Simulation summary

PET-OMat-S (machine-learned potential) run on C15 Co2Ta finished: V/N = 12.6 Å^3/atom [experiment: volume = 12.59 Å³/atom (diffraction)]
MS-B86bl run on Os2B3 (#194) finished: V/N = 9.6 Å^3/atom
HSE06+BSE run on Mg2YAsO6 (R3), R3 order with 100% unlike pairs finished: exciton binding energy (lowest direct state) = 1.161 eV, optical gap (lowest bright exciton) = 5.390 eV, BSE refractive index at 589 nm = 1.924
GFN1-xTB (tight binding) run on Al4GaBP6 (#156) finished: lowest optical-branch frequency at the BZ center (negative for an imaginary mode) = 53.12 cm⁻¹
vdW-DF-cx run on PbCa3Se4 (#123) finished: electron effective mass m* = 0.16 mₑ
EAM (force field) run on AuAgTa6 (#200) finished: bulk modulus B_0 = 175 GPa
r²SCAN0 run on Ca6As3P (#8) finished: computed energy gap = 2.35 eV
r²SCAN+rVV10 run on TiVS2Se2 (P-6m2) finished: N(E) within ~0.2 eV of E_F = 0.139 states/eV per atom, spin polarization around the Fermi energy = 56.28 %, maximum local spin moment = 1.193 μ_B
DFT (PBEsol) run on Zn2Au9 (#12) finished: computed energy gap = 0.00 eV
DFT (r2SCAN) run on wurtzite HgSe finished: total energy with respect to the NaCl-type structure = -131.8 meV atom⁻¹
hybrid DFT (HSE06) run on Na2BaSrB2O6 (C2/m), C2/m order with 60% unlike pairs finished: computed energy gap = 5.45 eV
r²SCAN+rVV10 run on Ba2Li2STeF2 (P4mm) finished: formation energy from the elements = -2.71 eV per atom
DFT-LDA run on MnLaSiN (#129) finished: magnetic moment = 0.28 μB per atom
DFT (r2SCAN) run on IrZrSr2O6 (#12) finished: computed energy gap = 0.00 eV
WC run on Zr5Se8 (R-3m) (remark: doubtful: it includes the strain energy of another functional's geometry) finished: formation energy from the elements = -1.46 eV per atom
HSE06+D3 run on Sn2ZrS2Se4 (#8) finished: lattice constant a = 14.35 Å, unit-cell parameter b = 3.741 Å, c = 8.978 Å, density ρ = 5.080 g/cc, average nearest-neighbor distance ⟨d_NN⟩ = 2.616 Å, angle β between the conventional lattice vectors a and c = 106.0 °